Calculated properties

As measured, BaSbO3 (breathing-distorted cubic perovskite, Fm-3m) has a smallest direct gap of 2.54 eV (powder, 300 K, diffuse reflectance spectroscopy). Within r2SCANh, BaSbO₃ (R3̄) is found to have a calculated smallest valence-to-conduction band separation at the same k-point of 2.82 eV, a mass per unit volume of 6.73 g/cm³ and an energy above the convex hull of competing phases of 81 meV per atom.
CdTlF₃ (Amm2) was studied in HSE06, where its calculated smallest valence-to-conduction band separation at the same k-point equals 5.41 eV.
Within HSE06, Si₂H₆S (Pnn2) is found to have a calculated smallest valence-to-conduction band separation at the same k-point of 5.30 eV.
Within HSE06, AlLiSiS₄ (I4̄) is found to have a calculated smallest valence-to-conduction band separation at the same k-point of 4.61 eV.
Within HSE06, PaOBr₃ (C2/m) is found to have a calculated smallest valence-to-conduction band separation at the same k-point of 3.13 eV.
Within HSE06+D3, NO3Cl (P212121) is found to have a calculated smallest valence-to-conduction band separation at the same k-point of 5.20 eV, a mass per unit volume of 1.95 g/cm³ and an energy above the convex hull of competing phases of 54 meV per atom.
K2Mn2MoN4 (P42/nnm) was studied in r2SCAN, where its calculated smallest valence-to-conduction band separation at the same k-point equals 1.08 eV.
Experiment gives Te2Cl (Pnma) a density of 5.08 g/cm³ (single crystal, X-ray). Te₂Cl (C2/m) was studied in HSEsol, where its calculated smallest valence-to-conduction band separation at the same k-point equals 1.42 eV, its calculated E_g^SOC equals 1.13 eV, its mass per unit volume equals 5.02 g/cm³ and its energy above the convex hull of competing phases equals 39 meV per atom.
Within r2SCANh, AlZnLi₃S₄ (Pc) is found to have a calculated smallest valence-to-conduction band separation at the same k-point of 4.89 eV, a mass per unit volume of 2.42 g/cm³ and an energy above the convex hull of competing phases of 48 meV per atom.
Within HSE06, Cs2Ba(O2)2 (Fddd) is found to have a calculated smallest valence-to-conduction band separation at the same k-point of 3.20 eV.
Within HSE06, TlKF₄ (P2₁/m) is found to have a calculated smallest valence-to-conduction band separation at the same k-point of 4.04 eV.
KHCl2 (P63/mmc) was studied in HSE06, where its calculated smallest valence-to-conduction band separation at the same k-point equals 6.33 eV.
Within HSE06, Hf₂LaKO₆ (I4̄2m) is found to have a calculated smallest valence-to-conduction band separation at the same k-point of 5.64 eV.
Within r2SCAN, La2CoO2Se2 (P42/nmc) is found to have a calculated smallest valence-to-conduction band separation at the same k-point of 1.21 eV.
Within HSE06, Na3VO4 (R3c) is found to have a calculated smallest valence-to-conduction band separation at the same k-point of 5.43 eV.
WCdBa₂O₆ (I4/m) was studied in HSE06, where its calculated smallest valence-to-conduction band separation at the same k-point equals 4.78 eV.
VTbBa₂O₆ (Fm3̄m) was studied in HSE06 (remark: 4f levels left out), where its calculated smallest valence-to-conduction band separation at the same k-point equals 2.89 eV.
Be₂SrN₂ (I4/mcm) was studied in HSE06, where its calculated smallest valence-to-conduction band separation at the same k-point equals 3.18 eV.
LuAgTe2 (P3m1) was studied in HSE06, where its calculated smallest valence-to-conduction band separation at the same k-point equals 2.48 eV.
VNa₃Cl₆ (P6₃/mcm) was studied in HSE06, where its calculated smallest valence-to-conduction band separation at the same k-point equals 3.16 eV.
Within r2SCAN+U, FeLiF₄ (P2/c) is found to have a calculated smallest valence-to-conduction band separation at the same k-point of 4.03 eV.
BiAsTe₃ (R3m) was studied in HSE06, where its calculated smallest valence-to-conduction band separation at the same k-point equals 0.83 eV.
Within HSE06, KAgPdF6 (P312) is found to have a calculated smallest valence-to-conduction band separation at the same k-point of 2.86 eV.
Cl₂·H₂O (P2/c) was studied in r2SCAN+D4, where its calculated smallest valence-to-conduction band separation at the same k-point equals 2.95 eV.
cubic CaGeO₃ perovskite was studied in HSE06, where its calculated smallest valence-to-conduction band separation at the same k-point equals 3.93 eV.
Tc₂SrBaO₆ (P4/mmm) was studied in HSE06, where its calculated smallest valence-to-conduction band separation at the same k-point equals 2.87 eV and its energy above the convex hull of competing phases equals 8 meV per atom.
AuPbCl₂F (Cmme) was studied in HSE06, where its calculated smallest valence-to-conduction band separation at the same k-point equals 2.81 eV, its mass per unit volume equals 6.33 g/cm³ and its energy above the convex hull of competing phases equals 34 meV per atom.
Within HSE06, SnBa₂Sb₂S₆ (P3̄) is found to have a calculated smallest valence-to-conduction band separation at the same k-point of 2.58 eV.
When SrRu2O6 (P-31m) is measured, the band gap is 0.4 eV (single crystal, 10 K, Ru L3 RIXS). Within HSE06, SrRu2O6 (P-31m) is found to have a calculated smallest valence-to-conduction band separation at the same k-point of 2.49 eV and a mass per unit volume of 5.20 g/cm³.
Na₂FeO₆P (P1̄) was studied in r2SCAN+U, where its calculated smallest valence-to-conduction band separation at the same k-point equals 2.00 eV.
Within r2SCANh, TiSrLi₂O₄ (I4mm) is found to have a calculated smallest valence-to-conduction band separation at the same k-point of 3.69 eV, a mass per unit volume of 3.78 g/cm³ and an energy above the convex hull of competing phases of 122 meV per atom.
Within PBEsol, AuScO2 (P63/mmc) is found to have a calculated smallest valence-to-conduction band separation at the same k-point of 1.89 eV.